Calculations on h-BN [P63/mmc] (+2.4% uniaxial strain along [1-100]) with r²SCAN+rVV10 yield a V/N of 8.9 Å³/atom. As measured, unstrained BN (P63/mmc) has a volume of 9.04 Å³/atom (diffraction).
Calculations on hexagonal Zr2S [P63/mmc] with DFT-LDA yield a V/N of 19.4 Å³/atom.
With rev-vdW-DF2, we obtain for rhombohedral Te2Se [R3m] (under biaxial strain of -1% in the (0001) plane) a V/N of 30.5 Å³/atom.
With MACE-MPA-0 (machine-learned potential), we obtain for tetragonal Bi2O2Te [I4/mmm] (under biaxial strain of -0.8% in the (001) plane) a V/N of 20.4 Å³/atom.
With HSE06+D3, we obtain for triclinic SO2 [P1] (remark: doubtful: two programs disagree under rVV10) a V/N of 19.7 Å³/atom. Experiment gives SO2 (Aea2) a volume of 18.45 Å³/atom (143 K, diffraction).
Calculations on monoclinic Sn2GeSi2C [Cm] with PET-OMAD-S (machine-learned potential) yield a V/N of 20.7 Å³/atom.
With r²SCAN+rVV10, we obtain for rhombohedral Al7P2As3Sb2 [R3m] a V/N of 23.8 Å³/atom.
Calculations on monoclinic PtMo3 [P2/m] with r2SCAN meta-GGA yield a V/N of 15.5 Å³/atom. When PtMo3 (Pm-3n) is measured, the volume is 15.50 Å³/atom (diffraction).
Calculations on tetragonal ULi3O4 [I4/mmm] with HSE06 hybrid DFT yield a V/N of 10.4 Å³/atom.
With r2SCAN meta-GGA, we obtain for SrMg3Cu2 [P6/mmm] a V/N of 22.1 Å³/atom.
With DFT (PBEsol), we obtain for MnHgCl2 [C2/m] (+0.8% biaxial strain in the (010) plane) a V/N of 25.9 Å³/atom.
With r2SCAN meta-GGA, we obtain for KAlO2 [C2] a V/N of 18.8 Å³/atom. Experiment gives KAlO2 (Pbca) a volume of 14.35 Å³/atom (diffraction).
With DFT-LDA, we obtain for Zr2InMg [P4/mmm] a V/N of 21.0 Å³/atom.
With PET-OMAD-S (machine-learned potential), we obtain for trigonal Zn2CaAs2 [P-3m1] (under biaxial strain of -2% in the (0001) plane) a V/N of 19.8 Å³/atom. In the lab, unstrained Zn2CaAs2 (P-3m1) shows a volume of 21.03 Å³/atom (diffraction).
Calculations on tetragonal W3Al2V [P4/mmm] with MACE-MPA-0 (machine-learned potential) yield a V/N of 14.9 Å³/atom.
With HISS, we obtain for InB3P4 [Cm] a V/N of 14.4 Å³/atom.
Calculations on hexagonal Nb5TaTe6 [P-62m] with DFT (PBEsol) yield a V/N of 21.0 Å³/atom.
Calculations on monoclinic BiSn6Au3Sb2 [C2/m] with DFT (PBEsol) yield a V/N of 25.4 Å³/atom.
Calculations on tetragonal SrBaTe2 [P4/mmm] with r²SCAN+D3(BJ) yield a V/N of 40.3 Å³/atom.
With DFT (PBEsol), we obtain for trigonal SnGeSi [P3m1] a V/N of 25.5 Å³/atom.
Calculations on monoclinic CdAg2SiSe2Te2 [C2] with r2SCAN meta-GGA yield a V/N of 28.5 Å³/atom.
Calculations on hexagonal SnCuAs [P63mc] with r2SCAN meta-GGA yield a V/N of 22.3 Å³/atom.
With PET-MAD-S 1.6 (machine-learned potential), we obtain for cubic KRbCl2 [Fm-3m] a V/N of 28.7 Å³/atom.
With r2SCAN meta-GGA, we obtain for NiSnO3 [R-3] (-0.75% uniaxial strain along [11-20]) a V/N of 11.1 Å³/atom.
Calculations on trigonal ZnCdMgO3 [P-3m1] (-2% strain applied along the [0001] axis) with DFT (PBEsol) yield a V/N of 10.5 Å³/atom.
With GAM, we obtain for monoclinic AgPd2Pt2 [C2/m] a V/N of 16.4 Å³/atom.
With MACE-MPA-0 (machine-learned potential), we obtain for CaAc2O4 [I4/mmm] a V/N of 17.3 Å³/atom.
Calculations on L12 Pt3Zn [Pm-3m] with HSE06 hybrid DFT yield a V/N of 14.7 Å³/atom. In experiments on Pt3Zn (Pm-3m), the volume is 14.75 Å³/atom (diffraction).
Calculations on Al6NP5 [P3m1] with PET-MAD-S 1.6 (machine-learned potential) yield a V/N of 18.7 Å³/atom.
With r2SCAN meta-GGA, we obtain for tetragonal CaSe2 [I4/mcm] a V/N of 24.7 Å³/atom.
Calculations on orthorhombic BiCuNa2 [Cmcm] with DFT (PBEsol) yield a V/N of 25.1 Å³/atom.
With rVV10, we obtain for hexagonal InHAt2 [P63/mmc] a V/N of 29.1 Å³/atom.